Calculated properties

Compound; Space group; System; experiment; Theory; Remark; Result
magnetite (Fe3O4); Fd-3m; at 5 GPa; Fe3O4 (Fd-3m) at ambient pressure: ordered moment 3.6 μB (single crystal, for Fe, 298 K, B (octahedral) site, possibly 1.2% Ti, room temperature uncertain); AM05; doubtful: the run may have ended in a false, metastable or unconverged electronic or spin state; largest local magnetic moment (spin contribution) 3.645 μB
wolframite-type nickel(II) molybdate; -; -; NiMoO4 (C2/m): ordered moment 1.45 μB (for Ni, 1.5 K, neutron powder diffraction); hybrid DFT (HSE06); not the ground state; largest local magnetic moment (spin contribution) 1.746 μB
Br4Cu2Fe; I-42m; -; -; LDA+U; -; largest local magnetic moment (spin contribution) 3.679 μB
Fe2Ga2S5; P-3m1; +1.2% uniaxial strain along [11-20]; -; rMS-RPBEl; not the ground state; largest local magnetic moment (spin contribution) 3.522 μB
F5Li2MoO; Cm; -; -; vdW-DF2; -; largest local magnetic moment (spin contribution) 0.801 μB
B2BiFeO6; R-3; -; -; hybrid DFT (HSE06); not the ground state; largest local magnetic moment (spin contribution) 4.236 μB
Ag3Bi2Ce; P-3m1; -; -; mTASK; -; largest local magnetic moment (spin contribution) 1.029 μB
Cs2F5Mn; P4/mmm; -; -; PBEsol+SOC; -; "largest local magnetic moment (spin contribution) 3.579 μB; largest absolute orbital contribution to an atom's magnetic moment 0.033 μB"
spinel nickel orthogermanate; -; at 12 GPa; Ni2GeO4 (spinel, Fd-3m) at ambient pressure: ordered moment 2.2 μB (for Ni, neutron diffraction); DFT-PBEsol; -; largest local magnetic moment (spin contribution) 1.554 μB
Cr2MnMo; R-3m; -; -; DFT-PBEsol; doubtful: a reported test of magnetic order or of stability may not show what is said of it; largest local magnetic moment (spin contribution) 1.226 μB
Br2H4O2V; C2/m; -; -; PBEsol+SOC; not the ground state; "largest local magnetic moment (spin contribution) 2.608 μB; largest absolute orbital contribution to an atom's magnetic moment 0.014 μB"
Cu2O4Si; I-42d; +1.6% biaxial strain in the (001) plane; -; HSE03; -; "largest local magnetic moment (spin contribution) 0.801 μB; strain energy 3.290 meV atom⁻¹; average of the two in-plane principal stresses (tension taken as positive) 2.962 GPa"
AuF6Fe; R-3; -1.6% biaxial strain in the (10-10) plane; -; DFT (r2SCAN); -; "largest local magnetic moment (spin contribution) 3.995 μB; strain energy 1.348 meV atom⁻¹; average of the two in-plane principal stresses (tension taken as positive) -0.967 GPa"
BaSrCrTaO6; F-43m; at 6 GPa; -; DFT-PBEsol; not the ground state; largest local magnetic moment (spin contribution) 2.353 μB
Cs2MoOBr5; I4mm; -3% biaxial strain in the (001) plane; -; AM05; -; "largest local magnetic moment (spin contribution) 0.816 μB; strain energy 3.085 meV atom⁻¹; average of the two in-plane principal stresses (tension taken as positive) -0.521 GPa"
caesium hexafluoroosmate(V); R-3; -; -; GAM; -; largest local magnetic moment (spin contribution) 2.206 μB
Sr2Fe2OSe2F2; I4/mmm; at 4 GPa; -; DFT (r2SCAN); -; largest local magnetic moment (spin contribution) 3.417 μB
Cs3CuF6; P-1; at 2 GPa; -; r²SCAN+D3(BJ)-ATM; -; largest local magnetic moment (spin contribution) 1.226 μB
MnCu2SiS4; Pmn21; -; ordered moment 4.1 μB (for Mn, 2 K, neutron powder diffraction); DD-r²SCANH; -; largest local magnetic moment (spin contribution) 4.458 μB
AlAs4GaInV; Pm; +1.6% uniaxial strain along [100]; -; DFT-PBEsol; -; "largest local magnetic moment (spin contribution) 1.774 μB; strain energy 1.267 meV atom⁻¹; uniaxial stress (tension positive) 1.081 GPa"
In2MnS2Se2; P1; on the lattice of MnGa2S2Se2; -; M08-HX; -; largest local magnetic moment (spin contribution) 4.461 μB
RuNO2F6; Cmmm; at 1.5 GPa; -; r²SCANh; -; largest local magnetic moment (spin contribution) 1.875 μB
Fr2I6Mn; Fm-3m; -; -; hybrid DFT (HSE06); -; largest local magnetic moment (spin contribution) 4.010 μB
EuMnSbF; Pmmn; at 3 GPa; -; DFT (r2SCAN); -; largest local magnetic moment (spin contribution) 6.772 μB